Simulation summary

formula, space group, system, functional, atomic volume [Å³ per atom], experimental value
BiCl6Li, #148, uniaxial strain ∥ [0001]: +1%, GGA-PBEsol, 24.4, -
As2MgSn, #160, -, GGA-PBEsol, 27.5, -
CuOSSb, #160, -, SevenNet-0 (machine-learned potential), 18.6, -
Au2HgIn, P-6m2, at 0.5 GPa, GGA-PBE, 22.8, -
BaCaO6Ti2, #99, -, MACE-MPA-0 (machine-learned potential), 12.8, -
coloradoite (mercury telluride), -, -, PET-MAD-S 1.6 (machine-learned potential), 35.6, volume = 33.50 Å³/atom (diffraction)
AlIn3N6Sc2, #1, P = 5 GPa, GGA-PBEsol, 13.8, -
nickel, #225, -, MACE-MPA-0 (machine-learned potential), 10.9, volume = 10.94 Å³/atom (diffraction)